Simulation summary

crystal  symmetry  case  experimental value  theory  remark  result
monoclinic GaAlO3 (100)  C2/m  film thickness 5.8 Å  -  PET-OMAD-S+D3(BJ) (machine-learned potential)  -  specific surface energy 1.03 J/m2
orthorhombic CoNiCuAl3 (010)  Amm2  film thickness 6.1 Å  -  PBEsol  -  specific surface energy 1.69 J/m2
β-gallium(III) nitride (110)  -  film thickness 8.0 Å  bulk GaN (zincblende, F-43m): band gap = 3.3 eV (0 K, direct)  LAK  -  calculated smallest direct gap 1.978 eV
monoclinic Co3Pd4 (100)  C2/m  film thickness 15.7 Å  -  EAM (force field)  -  specific surface energy 1.84 J/m2
anti-CdI2-type dititanium oxide  -  -  -  PBEsol  -  near-Fermi-level density of states (DOS, window half-width ≈ 0.2 eV) 0.362 states/eV per atom
rhombohedral AlTaCSi  R3m  -  -  PBEsol  -  near-Fermi-level density of states (DOS, window half-width ≈ 0.2 eV) 0.261 states/eV per atom; average band velocity magnitude at EF 6.434 10⁵ m/s
monoclinic ordered Ga0.75Al0.25N  Cm  -  -  PBEsol  -  lattice parameter a 11.65 Å; unit cell dimension b 3.165 Å; lattice constant c 5.478 Å
rhombohedral PbBi2ZrO6  R3  neutral vacancy on the Bi sublattice (site 1 of 2), pure-element reservoirs, 30-atom supercell  -  MACE-MPA-0+D3(BJ) (machine-learned potential)  -  formation energy 3.09 eV
HfBr4  P2/c  -  -  SCAN  doubtful  directional harmonic mean hole mass ⟨1/mh*⟩⁻¹ 1.216 m_0
trigonal Ta2NbC3  P-3m1  Sn incorporated on the Nb sublattice, 1 out of 4  -  r2SCAN  -  near-Fermi-level density of states (DOS, window half-width ≈ 0.4 eV) 0.321 states/eV per atom
ScAlO3  R3c  -  ScAlO3 (Pnma): longitudinal speed of sound = 9.25 km/s (polycrystal, bulk density 4.15 g/cm3); ScAlO3 (perovskite, Pnma): transverse speed of sound = 5.72 km/s (isotropic aggregate)  PBE  -  elastic stiffness c13 89.76 GPa; elastic stiffness c33 249.2 GPa; elastic stiffness c44 95.89 GPa; isotropic Poisson ratio (VRH) 0.267; polycrystalline longitudinal elastic wave velocity vl 8.839 km/s; polycrystalline shear wave velocity 4.980 km/s
trigonal TaNbC (11-20)  P3m1  film thickness 6.2 Å  -  LDA  -  calculated bandgap energy 0.00 eV
L12 PtAu3  -  -  -  LDA  doubtful: it includes the strain energy of another functional's geometry  ΔHf 0.04 eV atom⁻¹
Mg3RuC4  Immm  (100) surface, 5.1 Å film  -  r²SCAN+D3(BJ)  -  specific surface energy 1.62 J/m2
K2GeF6  P-3m1  (10-10) surface, 19.5 Å film  -  RPBE  doubtful: it includes the strain energy of another functional's geometry  specific surface energy 0.19 J/m2
trigonal TiSn2S6  P-3m1  neutral S-on-Sn antisite defect, pure-element reservoirs, 36-atom supercell  -  LDA  doubtful: it includes the strain energy of another functional's geometry  formation energy 2.25 eV
CoNiC2O6  R-3  -  -  PBE  doubtful  calculated HOMO-LUMO energy gap ΔEHL 0.518 eV
CoSi2 (cobalt disilicide)  -  (110) slab, thickness ~9 Å, Ti replacing the outermost Si atoms  -  r2SCAN  -  WF 4.63 eV
orthorhombic ordered Sc0.5In0.5N  Cmmm  -  -  PBE  -  lattice parameter a 4.637 Å; unit cell dimension b 13.76 Å; lattice constant c 4.613 Å; theoretical density 6.356 g/cc; ⟨dNN⟩ 2.259 Å; smallest interatomic separation 2.224 Å
rhombohedral indium monoselenide  -  two-dimensional crystal, 2 layers thick  InSe (R3m): band gap = 1.48 eV (nanostructure, 5 layers, 300 K, Photoluminescence)  HSE06@PBE  -  calculated bandgap energy 1.61 eV
FeCoSi2  P21  -  -  r2SCAN  doubtful: it includes the strain energy of another functional's geometry  ΔHf -0.41 eV atom⁻¹
monoclinic LaYTa2O8  C2  -  -  MACE-MPA-0 (machine-learned potential)  -  bulk elastic modulus 138 GPa
cubic InS (indium monosulfide)  Fm-3m  -  InS (Pnnm): volume = 23.29 Å³/atom (diffraction)  PBEsol  -  volume per atom 21.8 Å³/atom
tetragonal FeCo2Ni  I-4m2  -  -  PBEsol  -  calculated bandgap energy 0.00 eV